Simulation summary

As measured, Ag4Sc (I4/m) has a volume of 17.58 Å³/atom (diffraction). We ran DFT (r2SCAN) on tetragonal Ag$_4$Sc (I4/m) and found that its cell volume per atom is 18 Å3/atom. We ran DFT (r2SCAN) on orthorhombic Ge$_4$La$_3$Ni$_4$ (Immm) and found that its cell volume per atom is 19 Å3/atom. As measured, O3SbTl (P6322) has a volume of 17.40 Å³/atom (diffraction). When trigonal O$_3$SbTl (P$\bar{3}$1m) is calculated with r2SCAN+rVV10, the cell volume per atom is 23 Å3/atom. We ran DFT (r2SCAN) on monoclinic Hf$_2$N$_5$ScTi (Cm) and found that its cell volume per atom is 12 Å3/atom. We ran DFT (r2SCAN) on cubic BaBiHfO$_6$Rb (F$\bar{4}$3m) and found that its cell volume per atom is 15 Å3/atom. When NaMnWCl6 (#149) is calculated with r2SCAN+U, the cell volume per atom is 25 Å3/atom. When MgZr2Co2Si3 (Cmcm) is calculated with DFT (r2SCAN), the cell volume per atom is 15 Å3/atom. We ran DFT (r2SCAN) on orthorhombic PtRuSb$_2$Zr$_2$ (Pmc2$_1$) and found that its cell volume per atom is 19 Å3/atom. When tetragonal MgO$_6$Sr$_2$W (I4/m) is calculated with DFT (PBE), the cell volume per atom is 13 Å3/atom. When orthorhombic Au$_4$Ga$_2$MgSc$_2$ (Amm2) is calculated with DFT (r2SCAN), the cell volume per atom is 18 Å3/atom. When ZrZnBi (P4/nmm) is calculated with DFT (r2SCAN), the cell volume per atom is 23 Å3/atom. We ran DFT (r2SCAN) on Ni3Cu (R-3m) and found that its cell volume per atom is 11 Å3/atom. When Zn3FeAlO6 (R3m) is calculated with r2SCAN+U, the cell volume per atom is 11 Å3/atom. When tetragonal AsMnTl (P4/mmm) is calculated with DFT (r2SCAN), the cell volume per atom is 24 Å3/atom. When monoclinic AlNi$_2$Si (P2$_1$) is calculated with DFT (r2SCAN), the cell volume per atom is 11 Å3/atom. When monoclinic INaO$_6$Pb$_2$ (P2$_1$/c) is calculated with DFT (r2SCAN), the cell volume per atom is 14 Å3/atom.